Compound & Space group & Case & experiment & Theory & Remark & Result \\
\hline
LiNO3 & #167 & uniaxial [11-20] strain of -0.5% & - & PET-MAD-S 1.6 (machine-learned potential) & - & E(ε) − E(0) 0.058 meV/atom; σ$_{uniaxial}$ (tensile > 0) -0.444 GPa \\
Sc$_{2}$ZrO$_{5}$ & Cmc2$_{1}$ & - & - & DFT (PBE) & - & mean atomic volume 14 A^3/atom \\
tetradymite-type Sb$_{2}$SeTe$_{2}$ & - & +0.8% biaxial strain in the (0001) plane & - & PBE+D3(BJ) & - & E(ε) − E(0) 0.909 meV/atom; mean in-plane stress (negative in compression) 0.617 GPa \\
MnSnSe$_{3}$ & R3 & - & - & DFT (PBE) & - & density 5.514 g/cm3; mean nearest-neighbor separation 2.587 angstrom; unit-cell edge length a 6.773 angstrom; cell parameter along the c axis 18.68 angstrom; mean Se-site bond distance (CN = 4) 2.708 angstrom \\
MnCoF4 & Cmm2 & +1.6% uniaxial strain along [010] & - & revPBE & - & maximum spin magnetic moment on a single atom 4.462 μB \\
VTaN2 & P-3m1 & - & - & DFT-LDA & - & mean atomic volume 9 A^3/atom \\
ordered Mg$_{0.5}$Cd$_{0.5}$Ge$_{0.5}$Si$_{0.5}$O$_{3}$ & R3 & -3% biaxial strain in the (0001) plane & - & DFT (PBEsol) & - & theoretical smallest direct gap 3.592 eV \\
As$_{2}$Te$_{3}$ & - & 2D sheet & - & PBE0@PBE & - & theoretical smallest direct gap 1.770 eV \\
MnFeCo$_{3}$Ni$_{3}$ & P4mm & - & - & DFT (PBE) & - & N(E) within ~0.2 eV of E$_{F}$ 1.173 states/eV per atom; spin polarization near the Fermi level -3.48 %; maximum spin magnetic moment on a single atom 2.682 μB \\
ZrGeO4 & Cmmm & - & ZrGeO4 (I41/a): volume = 10.41 Å³/atom (diffraction) & DFT (PBEsol) & - & mean atomic volume 11 A^3/atom \\
GeSSe & - & 2D sheet & - & HSE06 hybrid DFT & doubtful & ionization potential (IP) 6.5 eV \\
ordered Hg$_{0.5}$Zn$_{0.5}$S$_{0.5}$Te$_{0.5}$ & P3m1 & +1.5% biaxial strain in the (0001) plane & - & revPBE & - & E(ε) − E(0) 3.607 meV/atom; mean in-plane stress (negative in compression) 1.221 GPa \\
ordered Ba$_{0.5}$Sr$_{0.5}$TiO$_{3}$ & Pmm2 & - & - & DFT (PBE) & without LO-TO splitting & highest-frequency Γ mode without LO–TO splitting 685 cm^-1 \\
ordered MoSe$_{1.5}$Te$_{0.5}$ & P3m1 & - & MoSe1.5Te0.5 (alloy, P63/mmc): optical gap = 1.42 eV (1 layer, photoluminescence peak) & HSE06 hybrid DFT & - & theoretical smallest direct gap 1.498 eV \\
NbVN$_{2}$ & P3m1 & - & - & DFT (PBE) & - & N(E) within ~0.2 eV of E$_{F}$ 0.555 states/eV per atom; average electron speed at the Fermi level 2.633 10⁵ m/s; Drude plasma energy ħω_p averaged over directions 3.129 eV; intraband plasma frequency ω$_{p}$ (E ∥ ab) 3.111 eV; Drude plasma energy ħω_p along the c axis 3.165 eV; ρ × λ (directional average) 15.49 10⁻¹⁶ Ω m² \\
rock-salt PbTe & Fm-3m & -1.2% uniaxial strain along [001] & unstrained PbTe (Fm-3m): highest zone-centre phonon = 31.69 cm⁻¹ (300 K, zone-centre TO phonon) & DFT (PBEsol) & without LO-TO splitting & highest-frequency Γ mode without LO–TO splitting 57 cm^-1 \\